Calculated properties

r2SCAN+D4 gives Nb<sub>4</sub>Sr<sub>5</sub>O<sub>15</sub> in P-3c1 a static dielectric constant of 59.8. As measured, it has a static permittivity of 40 (polycrystal, 93% dense, microwave resonator).

revPBE predicts that rhombohedral Sb2Te3 in R-3m (remark: it relaxed far from the starting structure) has a static dielectric constant of 75.5. In experiments on Sb2Te3 (R-3m), the static permittivity is 168 (trigonal, in the basal plane).